The $\mathrm{Fe_{Ti}}$ defect (site 2 of 2) in HfTi$_{2}$VO$_{8}$ (space group Pm, #6) (1 in every 4 substituted) was studied in DFT-PBEsol, where its a-axis lattice constant equals 5.922 Å, its b-axis lattice constant equals 3.719 Å, its length of lattice vector c equals 9.251 Å, its mean distance between the dopant and its 5 nearest neighbours equals 1.967 Å and its change in average atomic volume equals -0.916 %.
Within DFT-PBEsol, a (110) film of CdGeAs2 (about 8 Å thick (on the ordered crystal's own axes)) is found to have an a-axis lattice constant of 7.045 Å, a b-axis lattice constant of 7.045 Å, an avg. NN distance r$_{NN}$ of 2.459 Å and a distance between the outermost atomic planes of 7.286 Å.
Within DFT-PBE, the $\mathrm{Sn_{Hf}}$ defect (next to 6 C) in Hf$_{2}$ZrC$_{2}$N (space group P3m1, #156) (biaxial ε$_{∥}$ = +2.4% on (0001), 25% Sn) is found to have an a-axis lattice constant of 3.356 Å, a length of lattice vector c of 7.982 Å, a mean distance between the dopant and its 6 nearest neighbours of 2.404 Å and a change in average atomic volume of 0.663 %.
Within DFT-PBEsol, BaTiO$_{3}$ (space group Pm, #6) is found to have an a-axis lattice constant of 3.963 Å, a b-axis lattice constant of 3.963 Å and a length of lattice vector c of 4.061 Å.
RuCoAl$_{2}$ (space group Fm$\bar{3}$m, #225) was studied in DFT-PBEsol, where its a-axis lattice constant equals 5.814 Å.
Within DFT-PBE, In$_{3}$GaAs$_{4}$ (space group P$\bar{4}$3m, #215) is found to have an a-axis lattice constant of 6.082 Å.
Measurements on CoF3 (R-3c) find a = 5.035, c = 13.22 Å (VF3 type) and a density of 3.88 g/cm³ (hexagonal). CoF$_{3}$ (space group R$\bar{3}$c, #167) was studied in DFT-PBE (remark: not the ground state), where its a-axis lattice constant equals 5.103 Å, its length of lattice vector c equals 13.14 Å, its density equals 3.897 g cm⁻³, its avg. NN distance r$_{NN}$ equals 1.908 Å and its closest atom–atom distance equals 1.908 Å.
In experiments on Si2N2O (Cmc21), a = 8.843, b = 5.473, c = 4.835 Å (on the paper's own axes) and the density is 2.81 g/cm³ (orthorhombic, theoretical density). Si2N2O (space group Cmc21) was studied in DFT-PBEsol, where its a-axis lattice constant equals 8.925 Å, its b-axis lattice constant equals 5.520 Å, its length of lattice vector c equals 4.867 Å, its density equals 2.775 g cm⁻³, its avg. NN distance r$_{NN}$ equals 1.670 Å and its closest atom–atom distance equals 1.633 Å.
SiGe (space group Iba2, #45) was studied in DFT-r2SCAN, where its a-axis lattice constant equals 6.787 Å, its b-axis lattice constant equals 6.795 Å, its length of lattice vector c equals 6.791 Å, its density equals 4.272 g cm⁻³, its avg. NN distance r$_{NN}$ equals 2.368 Å and its shortest distance between non-H atoms equals 2.368 Å.
Within DFT-r2SCAN, Pt$_{4}$GeSi$_{3}$ (space group Pm, #6) is found to have an a-axis lattice constant of 5.667 Å, a b-axis lattice constant of 3.623 Å and a length of lattice vector c of 6.012 Å.
Within DFT-PBEsol, InAlN$_{2}$ (space group P3m1, #156) is found to have an a-axis lattice constant of 3.302 Å and a length of lattice vector c of 16.41 Å.
Within r2SCAN+D3(BJ), the $\mathrm{As_{S}}$ defect (site 3 of 7) in Sn$_{4}$S$_{7}$Se (space group Cm, #8) (As doping level: 7.14%) is found to have an a-axis lattice constant of 24.84 Å, a b-axis lattice constant of 3.682 Å, a length of lattice vector c of 6.385 Å, a mean distance between the dopant and its 3 nearest neighbours of 2.724 Å and a change in average atomic volume of 0.294 %.
Within DFT-PBEsol, the $\mathrm{Sb_{Pb}}$ defect in rock-salt PbSe (1 in every 16 substituted) is found to have an a-axis lattice constant of 6.091 Å, a mean distance between the dopant and its 6 nearest neighbours of 2.936 Å and a change in average atomic volume of -0.846 %.
Within DFT-PBEsol, AuCuSb (space group Pmm2) is found to have an a-axis lattice constant of 4.051 Å, a b-axis lattice constant of 4.210 Å, a length of lattice vector c of 6.441 Å, a density of 11.55 g cm⁻³, an avg. NN distance r$_{NN}$ of 2.669 Å and a closest atom–atom distance of 2.622 Å.
TaNbS$_{3}$Se (space group P3m1, #156) was studied in rev-vdW-DF2, where its a-axis lattice constant equals 3.354 Å and its length of lattice vector c equals 12.17 Å.
When Zr3Sn (Pm-3n) is measured, a = 5.634 Å (beta-W type, Guinier X-ray diffraction). A15 Zr$_{3}$Sn (space group Pm$\bar{3}$n, #223) was studied in DFT-PBEsol, where its a-axis lattice constant equals 5.570 Å.
The $\mathrm{Au_{Ni}}$ defect in NiAgCu$_{2}$Al$_{2}$ (space group P4mm, #99) (1 in every 4 substituted) was studied in DFT-PBE, where its a-axis lattice constant equals 3.087 Å, its length of lattice vector c equals 8.721 Å, its mean distance between the dopant and its 10 nearest neighbours equals 2.668 Å and its change in average atomic volume equals 2.483 %.
Within DFT-PBE, an isolated sheet of Y$_{2}$ClF is found to have an a-axis lattice constant of 3.697 Å, an avg. NN distance r$_{NN}$ of 2.444 Å, a distance between the outermost atomic planes of 6.440 Å, a Cl–neighbour distance averaged over the 3 closest atoms of 2.833 Å and a F–neighbour distance averaged over the 3 closest atoms of 2.321 Å.
Within DFT-PBEsol, WRe$_{3}$B$_{8}$ (space group Cm, #8) is found to have an a-axis lattice constant of 5.794 Å, a b-axis lattice constant of 15.07 Å and a length of lattice vector c of 2.894 Å.
Within DFT-PBE, CdHgSSe (space group Pmm2) is found to have an a-axis lattice constant of 4.315 Å, a b-axis lattice constant of 4.322 Å and a length of lattice vector c of 6.093 Å.
Within DFT-PBEsol, CdMnSeTe (space group Cm, #8) is found to have an a-axis lattice constant of 7.397 Å, a b-axis lattice constant of 4.348 Å and a length of lattice vector c of 7.526 Å.
In the lab, TaGe2 (P6222) shows a = 4.938, c = 6.73 Å (diffraction) and a density of 11.28 g/cm³ (CrSi2 type, pycnometric). Within DFT-PBE, C40 TaGe$_{2}$ is found to have an a-axis lattice constant of 5.005 Å, a length of lattice vector c of 6.802 Å, a density of 11.01 g cm⁻³, an avg. NN distance r$_{NN}$ of 2.683 Å and a Ta–neighbour distance averaged over the 10 closest atoms of 2.812 Å.
Within rVV10, the $\mathrm{Sb_{W}}$ defect in WMoTe$_{4}$ (space group P2$_{1}$/m, #11) (1 in every 4 substituted) is found to have an a-axis lattice constant of 6.471 Å, a b-axis lattice constant of 3.624 Å, a length of lattice vector c of 14.32 Å, a mean distance between the dopant and its 8 nearest neighbours of 3.025 Å and a change in average atomic volume of 3.321 %.
A sheet of Al2TeSe was studied in DFT-PBE, where its a-axis lattice constant equals 3.952 Å and its distance between the outermost atomic planes equals 5.021 Å.